rhombohedral CsGeBr3 (R3m) | GGA-PBE | lattice constant a: 8.044 Å | lattice constant c: 10.37 Å | density: 3.818 g/cm³ | mean distance to the nearest neighbour: 2.859 Å | shortest distance between two atoms: 2.567 Å [measured: a = 7.899, c = 9.998 Å (powder X-ray diffraction)]
monoclinic hafnium tin oxide (HfSnO4) (P21/m) | GGA-PBEsol | lattice constant a: 5.437 Å | lattice constant b: 3.445 Å | lattice constant c: 7.529 Å | density: 8.673 g/cm³ | mean distance to the nearest neighbour: 2.038 Å | β of the conventional cell: 101.2 °
calcite-type ferrous carbonate | GGA-PBEsol | lattice constant a: 4.674 Å | lattice constant c: 14.89 Å [measured: a = 4.691, c = 15.379 Å (calcite type)]
Ti3InN4 (Pm-3m), O substituting for N (next to 6 Ti), 1 in 16 | GGA-PBEsol | lattice constant a: 4.343 Å | mean distance from the doped site to its 6 nearest neighbours: 2.338 Å | change in volume per atom: 0.712 %